Calculated properties

Formula  Space group  Case  Method  Remark  Bulk modulus [GPa]  experimental value
InAlAsSb  Pmc21  on the lattice of InAlPSb  r2SCAN  -  72  -
CaIn  Pm3̄m  keeping the CaLi lattice  HSE06  -  20  -
BaSrYFeO6  F-43m  -  MACE-MPA-0 (machine-learned potential)  -  110  -
Ir₂NiSn  P4/mmm  -  r2SCAN  -  249  -
MgSc₃O  Pm3̄m  -  SevenNet-0 (machine-learned potential)  -  144  -
CaAl₂As₂  P6₃/mmc  -  PET-OMat-S (machine-learned potential)  -  57  -
In5AlP3Sb3  P3m1  -  optPBE-vdW  -  46  -
Sb₂Te₃  P2₁/m  -  MACE-MPA-0+D3(BJ) (machine-learned potential)  doubtful: it relaxed to a cell whose proportions differ from the given one's by over 8%  23  Sb2Te3 (alpha, rhombohedral, R-3m): bulk modulus 36.1 GPa (powder, equation of state from earlier experiments)
ScGaAl2N4  C2/m  -  SevenNet-0 (machine-learned potential)  -  225  -
AlScGe₂O₇  C2  -  r2SCAN  -  164  -
KHSe  P2₁/m  keeping the RbHSe lattice  BEEF-vdW  -  6  -
NiAlAsSe  R3m  -  PET-OMat-S (machine-learned potential)  -  70  -
TaNb3As2N2  Cm  -  PET-MAD-S 1.6 (machine-learned potential)  -  209  -
Ge₃SeTe₂  P3m1  -  r2SCAN+rVV10  -  38  -
LiZr₃C₂  P6₃/mmc  -  PET-OMat-S (machine-learned potential)  -  64  -
Ru₆Ga₅Sn  Cmmm  -  PET-OMat-S (machine-learned potential)  -  191  -